Simulation summary

Formula, Symmetry, Case, Method, Remark, Volume per atom [Å^3/atom], measured
hexagonal indium nitride, -, -, DFT (PBE), -, 16, volume 15.39 Å³/atom (diffraction)
NbMoCo6, P4/mmm, -, PET-OMat-S (machine-learned potential), -, 12, -
rhombohedral aluminum carbide, -, -0.8% biaxial strain parallel to (0001), PBE+D3, -, 11, unstrained Al4C3 (R-3m): volume 11.42 Å³/atom (diffraction)
orthorhombic FeNi₃, "Pmmm, orthorhombic", -, DFT (PBE), -, 11, FeNi3 (Pm-3m): volume 11.14 Å³/atom (diffraction)
CdHgSe2, R3m, -, DFT (PBEsol), -, 29, -
ZrNBr, Pmmn, -, MACE-MPA-0+D3(BJ) (machine-learned potential), -, 21, volume 21.37 Å³/atom (diffraction)
rhombohedral NiCrO₃, "R3, rhombohedral", -, PET-OMat-S (machine-learned potential), doubtful, 10, -
MgHg3Se4, Pm, -, MACE-MPA-0 (machine-learned potential), -, 30, -
LaNi4Zn, P-6m2, -, DFT (r2SCAN), -, 15, -
beta-MoGe2, I4/mmm, -, DFT (PBE), -, 15, MoGe2 (Pnma): volume 15.65 Å³/atom (diffraction)
willemite-II silicon nitride, -, -, DFT (PBE), -, 10, "Si3N4 (P63/m): volume 10.40 Å³/atom (295 K, diffraction)"
monoclinic ordered Ga₀.₂₅Al₀.₇₅As, "Cm, monoclinic", -, AM05, -, 23, -
Cd3ZnSe2Te2, P3m1, -4.5% uniaxial strain along [0001], SevenNet-0 (machine-learned potential), -, 31, -
GeSi2O6, C222, +2.25% biaxial strain in the (001) plane, MACE-MPA-0+D3(BJ) (machine-learned potential), -, 15, -
hexagonal RhCo₃, "P-6m2, hexagonal", at p = 10 GPa, DFT (PBEsol), -, 11, -
rhombohedral YSc₂Ga₂N₅, "R-3m, rhombohedral", -, MACE-MPA-0 (machine-learned potential), -, 11, -
GaB2N2As, P3m1, at 10 GPa, DFT (r2SCAN), -, 10, -
alpha-cristobalite GeO2, P41212, +0.5% uniaxial strain along [110], SevenNet-0 (machine-learned potential), -, 16, unstrained GeO2 (P42/mnm): volume 9.20 Å³/atom (diffraction)
monoclinic Mn₃NiCu₂Al₆, "P2/m, monoclinic", at p = 6 GPa, DFT (PBE), -, 12, -
TaW2Cr2, I4/mmm, -, MACE-MPA-0 (machine-learned potential), -, 15, -
rhombohedral NbSiC₂, "R3m, rhombohedral", +0.75% strain applied along the [1-100] axis, PET-OMAD-S (machine-learned potential), -, 12, -
monoclinic ordered Hf₀.₂₅Ti₀.₇₅O₂, "P2/m, monoclinic", -1.5% biaxial strain parallel to (001), GFN1-xTB (tight binding), -, 10, -
orthorhombic GeSiC, "Imm2, orthorhombic", -2% biaxial strain parallel to (001), GFN1-xTB (tight binding), -, 15, -
AgSn8Sb, C222, -, DFT (PBEsol), -, 27, -